Task: estimate the r2SCAN+U result for LiMnF3 (R3m).
Answer: largest atomic moment 4.24 μB, magnetisation 0.00 T and lead of parallel spins over the best other order -5 meV per magnetic atom

Q: What does DFT (r2SCAN) give for Mn4FeSb4 (P-6m2) (remark: the magnetic order is undecided)?
A: The largest atomic moment is 3.95 μB, the magnetisation is 1.10 T, the size of the spin polarisation at Fermi level is 0.0 % and the lead of parallel spins over the best other order is 3 meV per magnetic atom.

Task: estimate the r2SCAN+rVV10 result for rutile MnF2 (P42/mnm).
Answer: largest atomic moment 4.20 μB, magnetisation 0.00 T and lead of parallel spins over the best other order -34 meV per magnetic atom
Measurements on it find an ordered moment of 5 μB (rutile, for Mn).

Q: What does r2SCAN+U give for Na3Cr4F12 (R-3)?
A: The largest atomic moment is 3.12 μB, the magnetisation is 0.71 T and the lead of parallel spins over the best other order is 7 meV per magnetic atom.

Task: estimate the r2SCAN+U result for Cs2NiO3 (C2/c).
Answer: largest atomic moment 1.21 μB and magnetisation 0.20 T

Q: What does r2SCAN+rVV10 give for RbLiMn2As2 (P4/nmm)?
A: The largest atomic moment is 4.05 μB, the magnetisation is 0.00 T and the lead of parallel spins over the best other order is -396 meV per magnetic atom.

Q: What does r2SCAN+U give for Ni5Nb2O10 (Cmmm)?
A: The largest atomic moment is 1.68 μB, the magnetisation is 0.00 T and the lead of parallel spins over the best other order is -76 meV per magnetic atom.

Task: estimate the r2SCAN+rVV10 result for CoNb2S4 (Pc).
Answer: largest atomic moment 1.89 μB, magnetisation 0.00 T, size of the spin polarisation at Fermi level 0.0 % and lead of parallel spins over the best other order -55 meV per magnetic atom

Q: What does r2SCAN+U give for FePdPt2O6 (Cmmm)?
A: The largest atomic moment is 3.54 μB, the magnetisation is 0.00 T and the lead of parallel spins over the best other order is -5 meV per magnetic atom.

Q: What does DFT (r2SCAN) give for CrN (P-6m2)?
A: The largest atomic moment is 1.79 μB, the magnetisation is 0.00 T, the size of the spin polarisation at Fermi level is 0.0 % and the lead of parallel spins over the best other order is -77.6 meV per magnetic atom.
Measurements on CrN (orthorhombic antiferromagnetic, Pnma) find an ordered moment of 2.36 μB (for Cr, neutron diffraction).

Q: What does DFT (r2SCAN) give for TiAuGa (P-6m2)?
A: The largest atomic moment is 0.55 μB, the magnetisation is 0.00 T, the size of the spin polarisation at Fermi level is 0.0 % and the lead of parallel spins over the best other order is -10 meV per magnetic atom.

Q: What does r2SCAN+U give for CsV(SO4)2 (P-3) (remark: the magnetic order is undecided)?
A: The largest atomic moment is 1.58 μB, the magnetisation is 0.13 T and the lead of parallel spins over the best other order is 0.0 meV per magnetic atom.

Task: estimate the r2SCAN+U+rVV10 result for CsMnTiBr6 (P3m1) (remark: the magnetic order is undecided).
Answer: largest atomic moment 4.52 μB, magnetisation 0.00 T and lead of parallel spins over the best other order -52 meV per magnetic atom

Task: estimate the r2SCAN+U result for SrMn3O4 (Pm-3n).
Answer: largest atomic moment 3.98 μB, magnetisation 0.00 T and lead of parallel spins over the best other order -106 meV per magnetic atom

Task: estimate the r2SCAN+U result for SmMoO4 (C2/c) (remark: 4f moments left out).
Answer: largest atomic moment 0.49 μB, magnetisation 0.00 T and lead of parallel spins over the best other order -14.3 meV per magnetic atom

Task: estimate the DFT (r2SCAN) result for NaHf2VF11 (C2/m).
Answer: largest atomic moment 2.26 μB, magnetisation 0.00 T and lead of parallel spins over the best other order -1 meV per magnetic atom